Calculated properties

Calculations on BiSbTe3 (space group P3m1) (under uniaxial strain of +1.5% in the [11-20] direction) with MACE-MPA-0+D3(BJ) (machine-learned potential) yield a V/N of 32.8 Å^3/atom.
Calculations on BrF3 (space group Cmc21) with r²SCAN+D3(BJ) (remark: doubtful) yield a V/N of 15.1 Å^3/atom. As measured, it has a volume of 16.07 Å³/atom (diffraction).
With PBE+U, we obtain for Li3NiB3O7 (space group P-1) a V/N of 9.6 Å^3/atom.
With r²SCAN, we obtain for Cd2Pb2Se5Sn (space group R3m) a V/N of 26.3 Å^3/atom.
Calculations on CuGaSSe (space group Pmm2) with PBE yield a V/N of 21.1 Å^3/atom.
Calculations on Hf5Al2C3 (space group R-3m) (at 8 GPa) with PBE yield a V/N of 15.2 Å^3/atom.
With WC, we obtain for cubic barium metatitanate a V/N of 12.6 Å^3/atom. Experiment gives it a volume of 12.89 Å³/atom (diffraction).
Calculations on Sb10Te3 (space group R-3m) (under biaxial strain of -3% in the (0001) plane) with PBEsol yield a V/N of 29.7 Å^3/atom. In the lab, unstrained Sb10Te3 (R-3m) shows a volume of 30.84 Å³/atom (293 K, diffraction).
With PBEsol, we obtain for Mn2NiZn (space group P4/mmm) (under uniaxial strain of +2% in the [100] direction) a V/N of 12.3 Å^3/atom.
Calculations on MoO6Re (space group P4/mmm) (under uniaxial strain of -1% in the [100] direction) with r²SCAN yield a V/N of 13.3 Å^3/atom.
With PET-OMat-S (machine-learned potential), we obtain for AuNi3 (space group Pmmm) a V/N of 12.6 Å^3/atom.
With PBE+D3(BJ), we obtain for PtSe6Sn2 (space group P-3m1) (at 6 gigapascals) a V/N of 21.1 Å^3/atom.
With PBEsol, we obtain for zinc-blende cadmium(II) telluride (space group F-43m) (under biaxial strain of -0.5% in the (110) plane) a V/N of 34.0 Å^3/atom. Experimentally, unstrained CdTe (F-43m) has a volume of 34.01 Å³/atom (diffraction).
Calculations on CdHg6Se2Te5 (space group R3m) with Stillinger-Weber (force field) yield a V/N of 32.1 Å^3/atom.
With PBEsol, we obtain for Cs5NaSe3 (space group P-62m) a V/N of 44.1 Å^3/atom.
Calculations on Ag3InO2 (space group Cmme) with PBEsol yield a V/N of 17.9 Å^3/atom.
With PBEsol, we obtain for GaPV (space group P-62m) a V/N of 13.5 Å^3/atom.
Calculations on CaZn5O6 (space group P3m1) with PBEsol yield a V/N of 12.6 Å^3/atom.
Calculations on Janus SnSSe (space group P3m1) with vdW-DF-cx yield a V/N of 24.8 Å^3/atom.
With r²SCAN, we obtain for titanium orthosilicate (TiSiO4) (space group P321) a V/N of 18.5 Å^3/atom.
Calculations on MgMn4O12V3 (space group R-3) with PBE+U yield a V/N of 10.6 Å^3/atom.
With PET-OMat-S (machine-learned potential), we obtain for L12 Ga3Sc a V/N of 17.5 Å^3/atom. Experiment gives it a volume of 17.17 Å³/atom (diffraction).
Calculations on CaCuO4Sn (space group I4mm) with MACE-MPA-0 (machine-learned potential) yield a V/N of 12.2 Å^3/atom.
Calculations on ordered W0.5Mo0.5O2 (space group P21/c) with PBEsol yield a V/N of 10.9 Å^3/atom.
Calculations on dinickel germanide (Ni2Ge) (space group P63/mmc) (at 5 gigapascals) with LDA yield a V/N of 10.8 Å^3/atom.
With PBEsol, we obtain for Al2As5In5P2 (space group R3m) (under uniaxial strain of +2% in the [0001] direction) a V/N of 26.1 Å^3/atom.
With PBEsol, we obtain for Cu4ScY3 (space group Im-3m) (under biaxial strain of -0.5% in the (111) plane) a V/N of 19.1 Å^3/atom.
With r²SCAN, we obtain for C2MoSi (space group P3m1) (under biaxial strain of +2.4% in the (0001) plane) a V/N of 12.0 Å^3/atom.
Calculations on IO4Rb (space group F-43m) (at 6 gigapascals) with AM05 yield a V/N of 19.4 Å^3/atom. In experiments on IO4Rb (I41/a) at ambient pressure, the volume is 19.04 Å³/atom (diffraction).
Calculations on FePt3 (space group P4/mmm) with PBEsol yield a V/N of 14.4 Å^3/atom. When FePt3 (Pm-3m) is measured, the volume is 14.42 Å³/atom (diffraction).
With LDA, we obtain for AlInS3 (space group R32) a V/N of 19.1 Å^3/atom.
With PBEsol, we obtain for Pd2Si2Th (space group I4/mmm) (under biaxial strain of +2.4% in the (001) plane) a V/N of 17.8 Å^3/atom.